First-principles data

| Compound | Symmetry | Method | Result | expt. |
|---|---|---|---|---|
| Li2TiF6 | P42/mnm | PBE | Hill-averaged shear modulus G_H 27.23 GPa; modulus of elasticity (Hill average) 68.59 GPa; single-crystal elastic constant C11 81.01 GPa; single-crystal elastic constant C12 39.33 GPa; single-crystal elastic constant C13 23.65 GPa | - |
| ordered CdS0.5Te0.5 | R3m, #160 | LDA | Hill-averaged shear modulus G_H 15.89 GPa; modulus of elasticity (Hill average) 43.26 GPa; single-crystal elastic constant C11 78.12 GPa; single-crystal elastic constant C12 40.15 GPa; single-crystal elastic constant C13 36.78 GPa; single-crystal elastic constant C33 85.45 GPa | - |
| SiSSe | P3m1, #156 | PBE+D3(BJ) | Hill-averaged shear modulus G_H 31.71 GPa; modulus of elasticity (Hill average) 76.94 GPa; single-crystal elastic constant C12 41.20 GPa; single-crystal elastic constant C13 9.05 GPa; single-crystal elastic constant C33 37.77 GPa | - |
| magnesium oxide | Fm-3m, #225 | rigid-ion Morse (force field) | Hill-averaged shear modulus G_H 101.0 GPa; modulus of elasticity (Hill average) 252.5 GPa; energy difference ΔE with respect to the wurtzite phase -135.4 meV atom⁻¹; ν_H 0.250; polycrystalline longitudinal elastic wave velocity v_l 9.292 km/s; v_t (polycrystal) 5.363 km/s | shear modulus = 130.2 GPa (periclase (rocksalt), 298 K, adiabatic), Young's modulus = 320 GPa (cubic), Poisson's ratio = 0.18 (295 K, Voigt-Reuss-Hill average of measured elastic constants), longitudinal speed of sound = 9.708 km/s (rock salt, 298 K, Hill average of single-crystal elastic constants, ultrasonic pulse), transverse speed of sound = 6.05 km/s (periclase, 298 K, isotropic aggregate (VRH)) |
| SrPbTi2O6 | Fm-3m, #225 | r²SCAN+rVV10 | Hill-averaged shear modulus G_H 114.0 GPa; modulus of elasticity (Hill average) 286.2 GPa; single-crystal elastic constant C11 343.1 GPa; single-crystal elastic constant C12 120.2 GPa; single-crystal elastic constant C44 115.8 GPa | - |
| FeCo3Ni | R3m, #160 | PET-OMat-S (machine-learned potential) | Hill-averaged shear modulus G_H 76.79 GPa; modulus of elasticity (Hill average) 200.4 GPa; single-crystal elastic constant C11 309.4 GPa; single-crystal elastic constant C12 124.3 GPa; single-crystal elastic constant C13 81.14 GPa; single-crystal elastic constant C33 346.6 GPa | - |
| SrHgAsBr | Pmm2, #25 | PET-MAD-S 1.6 (machine-learned potential) | Hill-averaged shear modulus G_H 8.37 GPa; modulus of elasticity (Hill average) 22.07 GPa; ν_H 0.318; polycrystalline longitudinal elastic wave velocity v_l 2.312 km/s; v_t (polycrystal) 1.195 km/s; Debye temperature Θ_D from the average sound velocity 126.3 K | - |
| Mn2Ir3Au3 | P-4m2 | MACE-MPA-0 (machine-learned potential) | Hill-averaged shear modulus G_H 66.46 GPa; modulus of elasticity (Hill average) 177.9 GPa; single-crystal elastic constant C11 244.7 GPa; single-crystal elastic constant C12 151.2 GPa; single-crystal elastic constant C13 151.8 GPa; single-crystal elastic constant C33 256.8 GPa | - |